{"compound": "half-Heusler TiPtGe", "method": "hybrid DFT (HSE06)", "calculated smallest valence-to-conduction band separation at the same k-point [eV]": 2.57}
{"compound": "LiMnO2", "space_group": "Pmmn", "method": "r2SCAN+U", "calculated smallest valence-to-conduction band separation at the same k-point [eV]": 1.96}
{"compound": "ZnInPS", "space_group": "#160", "method": "hybrid DFT (HSE06)", "calculated smallest valence-to-conduction band separation at the same k-point [eV]": 1.70}
{"compound": "cesium magnesium telluride Cs2Mg2Te3", "space_group": "#12", "method": "hybrid DFT (HSE06)", "calculated smallest valence-to-conduction band separation at the same k-point [eV]": 2.59}
{"compound": "Sb2Se2S", "space_group": "#166", "experimental value": "Sb2Se2S (alloy, Pnma): band gap 1.25 eV (nanostructure, optical absorption)", "method": "hybrid DFT (HSE06)", "calculated smallest valence-to-conduction band separation at the same k-point [eV]": 0.31}
{"compound": "Cu3PSe3S", "space_group": "Cm", "method": "hybrid DFT (HSE06)", "calculated smallest valence-to-conduction band separation at the same k-point [eV]": 1.51, "crystallographic density Dx [g/cm³]": 5.10, "energy relative to competing phases [meV atom⁻¹]": 15}
{"compound": "InAsTe", "space_group": "#62", "method": "hybrid DFT (HSE06)", "calculated smallest valence-to-conduction band separation at the same k-point [eV]": 0.77}
{"compound": "Sr3B2S6", "space_group": "#15", "method": "hybrid DFT (HSE06)", "calculated smallest valence-to-conduction band separation at the same k-point [eV]": 3.35}
{"compound": "CuFeO(PO4)", "space_group": "#62", "method": "hybrid DFT (HSE06)", "calculated smallest valence-to-conduction band separation at the same k-point [eV]": 3.67}
{"compound": "wurtzite BeSe", "space_group": "P63mc", "experimental value": "BeSe (zincblende, F-43m): smallest direct gap 5.5 eV (direct gap at zone centre)", "method": "DFT (r2SCAN)", "calculated smallest valence-to-conduction band separation at the same k-point [eV]": 4.60}
{"compound": "1T-SnSeS", "experimental value": "SnSeS (alloy, P-3m1): band gap 1.59 eV (nanostructure, diffuse reflectance)", "method": "hybrid DFT (HSE06)", "calculated smallest valence-to-conduction band separation at the same k-point [eV]": 2.19, "calculated energy gap including spin-orbit interaction [eV]": 1.48}
{"compound": "calcium zirconium oxide Ca2Zr3O8", "space_group": "#12", "method": "hybrid DFT (HSE06)", "calculated smallest valence-to-conduction band separation at the same k-point [eV]": 5.51}
{"compound": "lithium gadolinium chloride LiGdCl4", "space_group": "#88", "method": "hybrid DFT (HSE06)", "calculated smallest valence-to-conduction band separation at the same k-point [eV]": 5.82}
{"compound": "MgSb2Se4", "space_group": "#36", "method": "hybrid DFT (HSE06)", "calculated smallest valence-to-conduction band separation at the same k-point [eV]": 1.75}
{"compound": "γ-CuMoO4", "method": "r2SCAN+U", "calculated smallest valence-to-conduction band separation at the same k-point [eV]": 2.11}
{"compound": "cesium sulfide Cs2S2", "space_group": "#71", "method": "hybrid DFT (HSE06)", "calculated smallest valence-to-conduction band separation at the same k-point [eV]": 2.92}
{"compound": "hafnium zirconium nitride Hf2ZrN4", "space_group": "#62", "method": "hybrid DFT (HSE06)", "calculated smallest valence-to-conduction band separation at the same k-point [eV]": 0.54}
{"compound": "Mn2SiS4 olivine", "method": "hybrid DFT (HSE06)", "calculated smallest valence-to-conduction band separation at the same k-point [eV]": 2.52}
{"compound": "HfVO4", "space_group": "C2/m", "method": "hybrid DFT (HSE06)", "calculated smallest valence-to-conduction band separation at the same k-point [eV]": 3.21, "crystallographic density Dx [g/cm³]": 6.28, "energy relative to competing phases [meV atom⁻¹]": 26}
{"compound": "Bi3AlSb2O11", "space_group": "#7", "method": "hybrid DFT (HSE06)", "calculated smallest valence-to-conduction band separation at the same k-point [eV]": 4.36}
{"compound": "half-Heusler ZrCoBi", "method": "hybrid DFT (HSE06)", "calculated smallest valence-to-conduction band separation at the same k-point [eV]": 2.31, "calculated energy gap including spin-orbit interaction [eV]": 1.26}
{"compound": "ThCN", "space_group": "#12", "method": "hybrid DFT (HSE06)", "calculated smallest valence-to-conduction band separation at the same k-point [eV]": 2.91}
{"compound": "zinc gallium aluminum oxide ZnGaAlO4", "space_group": "#74", "method": "hybrid DFT (HSE06)", "calculated smallest valence-to-conduction band separation at the same k-point [eV]": 5.24}
{"compound": "wurtz-stannite Ag2CdGeS4", "experimental value": "Ag2CdGeS4 (orthorhombic, Pna2_1, Pna21): band gap 2.32 eV", "method": "hybrid DFT (HSE06)", "calculated smallest valence-to-conduction band separation at the same k-point [eV]": 1.78}
{"compound": "gamma-Fe2SiO4", "space_group": "Fd-3m", "experimental value": "density 4.848 g/cm³ (γ, 298 K)", "method": "hybrid DFT (HSE06)", "calculated smallest valence-to-conduction band separation at the same k-point [eV]": 3.21, "crystallographic density Dx [g/cm³]": 4.85, "energy relative to competing phases [meV atom⁻¹]": 27}
{"compound": "thallium copper sulfide TlCu3S2", "space_group": "#12", "method": "hybrid DFT (HSE06)", "calculated smallest valence-to-conduction band separation at the same k-point [eV]": 1.32}
{"compound": "Al2O3", "space_group": "Cmc21", "experimental value": "Al2O3 (α (corundum), R-3c): band gap 9.0 eV (approximate value)", "method": "hybrid DFT (HSE06)", "calculated smallest valence-to-conduction band separation at the same k-point [eV]": 6.06}
{"compound": "CuIn3As2Te2", "space_group": "#115", "method": "HSE06+D3", "calculated smallest valence-to-conduction band separation at the same k-point [eV]": 0.67, "calculated energy gap including spin-orbit interaction [eV]": 0.48, "crystallographic density Dx [g/cm³]": 6.00, "energy relative to competing phases [meV atom⁻¹]": 3}
{"compound": "Cs2Ti4O9", "space_group": "C2/m", "method": "hybrid DFT (HSE06)", "calculated smallest valence-to-conduction band separation at the same k-point [eV]": 4.90, "crystallographic density Dx [g/cm³]": 4.41, "energy relative to competing phases [meV atom⁻¹]": -18}
{"compound": "barium tin oxide BaSnO3", "space_group": "#148", "experimental value": "BaSnO3 (cubic perovskite, Pm-3m): smallest direct gap 3.1 eV (single crystal, optical transmission)", "method": "hybrid DFT (HSE06)", "calculated smallest valence-to-conduction band separation at the same k-point [eV]": 4.82}
{"compound": "Sr3(AsO4)2", "space_group": "#166", "method": "hybrid DFT (HSE06)", "calculated smallest valence-to-conduction band separation at the same k-point [eV]": 6.21, "calculated energy gap including spin-orbit interaction [eV]": 6.14}
{"compound": "barium titanium oxide Ba3Ti2O7", "space_group": "#42", "method": "hybrid DFT (HSE06)", "calculated smallest valence-to-conduction band separation at the same k-point [eV]": 4.06}